Computed values

H2CdTiO4 (Pm); MACE-MPA-0 (machine-learned potential); bulk modulus: 94 GPa
Sn2GeSiO8 (No. 35); DFT (PBEsol); lattice constant a: 6.406 Å; lattice constant b: 6.422 Å; lattice constant c: 6.018 Å; density: 6.253 g/cm³; mean distance to the nearest neighbour: 1.873 Å
InScSTe2, freestanding sheet; PET-OMAD-S (machine-learned potential); lowest optical phonon at the zone centre (negative if imaginary): 27.67 cm⁻¹
NiAs2 (No. 225), +1.5% [110] uniaxial strain; DFT (PBEsol); density: 7.141 g/cm³; mean distance to the nearest neighbour: 2.491 Å; shortest distance from Ni to its first shell of neighbours: 2.491 Å; longest distance from Ni to its first shell of neighbours: 2.522 Å; mean transverse strain: -0.565 % [lab value: unstrained NiAs2 (rammelsbergite, Pnnm): density = 7.1 g/cm³ (specific gravity of natural mineral, ±0.1)]
KScZr2O6 (No. 38); DFT (PBEsol); mean electron mass: 1.47 electron masses
ZnGaAlO4 (Imma); PBE+D3(BJ); mean electron mass: 0.29 electron masses
rhombohedral Bi, -3% [1-100] uniaxial strain; PW91; volume: 37 Å³ per atom [lab value: unstrained Bi (R-3m): volume = 35.39 Å³/atom (diffraction)]
CuHgI4 (No. 115); r2SCAN+rVV10; density of states within about 0.2 eV of the Fermi level: 0.709 states/eV per atom
HfVO4 (No. 115); DFT (PBE); density: 7.800 g/cm³; lattice constant a: 3.476 Å; lattice constant c: 5.170 Å; mean distance from the V site to its 4 nearest neighbours: 1.952 Å
Ge3Si (P3m1), +0.75% biaxial strain in the (0001) plane; Tersoff (force field); lowest optical phonon at the zone centre (negative if imaginary): 73.21 cm⁻¹
GaAlN2 (No. 156), (0001) biaxial strain, ε = +2.4%; DFT (PBE); strain normal to the (0001) plane: -1.165 %
InGaN2 (No. 156); HSE06+D3(BJ); calculated smallest direct gap: 1.310 eV [lab value: In0.5Ga0.5N (alloy, wurtzite, P63mc): band gap = 1.75 eV (film, 295 K, optical absorption)]
Fe2RhCo (No. 65), (100) biaxial strain, ε = +0.5%; DFT (PBEsol); longest distance from Rh to its first shell of neighbours: 2.887 Å; strain normal to the (100) plane: -0.624 %
Y2Sc3N5 (C2/m), +0.75% biaxial strain in the (001) plane; DFT (PBE); volume: 13 Å³ per atom
PbSb2O6-type CaSb2O6; PET-OMAD-S (machine-learned potential); volume: 13 Å³ per atom [lab value: volume = 13.27 Å³/atom (294 K, diffraction)]
CuGaS2 (No. 31); DFT (PBE); volume: 19 Å³ per atom [lab value: CuGaS2 (I-42d): volume = 18.72 Å³/atom (diffraction)]
TiSi3O8 (No. 65), (100) biaxial strain, ε = -0.8%; rigid-ion Morse (force field); energy relative to the unstrained cell: 2.023 meV/atom; mean in-plane stress, positive in tension: -4.604 GPa
SnReS4 (P-6m2); DFT-LDA; volume: 19 Å³ per atom
Cd3Se2Te (P3m1); DFT (PBEsol) (remark: doubtful: the gap is so narrow that the bands may be crossed or inverted); calculated smallest direct gap: 0.068 eV
Hg2HfSe4 (No. 82); DFT (PBEsol); hole mass (harmonic mean over directions): 0.911 m_e
CsSrF3 (No. 221); HSE06@PBE; calculated smallest direct gap: 8.523 eV
Li3BiS3 (No. 161), under an applied pressure of 15 GPa; PW91; calculated smallest direct gap: 2.278 eV
Ni3B (No. 62), under an applied pressure of 6 GPa; r2SCAN meta-GGA; longest distance from Ni to its first shell of neighbours: 2.016 Å; change in volume: -2.261 %
InGa2SbBi2 (P3m1); vdW-DF-cx; calculated band gap: 0.0 eV
Si3C (No. 164); DFT-LDA; volume: 16 Å³ per atom
MgZnO2 (No. 160), (10-10) biaxial strain, ε = +1%; r2SCAN+rVV10; calculated smallest direct gap: 1.997 eV [lab value: MgZnO2 (alloy, P63mc): band gap = 4.5 eV (film)]
Sn4Ge3Si5 (Cm), +2% biaxial strain in the (100) plane; GFN1-xTB (tight binding); energy relative to the unstrained cell: 5.316 meV/atom; mean in-plane stress, positive in tension: 1.595 GPa
VO (No. 166), -1% [0001] uniaxial strain; PBE+U; largest spin moment on one atom: 2.486 μB; energy relative to the unstrained cell: 0.500 meV/atom; uniaxial stress, positive in tension: -1.530 GPa
In5Bi3 (No. 140), -3% [110] uniaxial strain; r2SCAN+SOC; density of states within about 0.4 eV of the Fermi level: 0.427 states/eV per atom
GeInSbSe4 (No. 119); DFT (PBE); density of states within about 0.2 eV of the Fermi level: 0.250 states/eV per atom
AlB7N8 (Imm2); PBE+D3(BJ) (remark: doubtful); mean electron mass: 0.72 electron masses
NaMgGaO3 (No. 15); HSE06+D3(BJ)-ATM; calculated band gap: 4.0 eV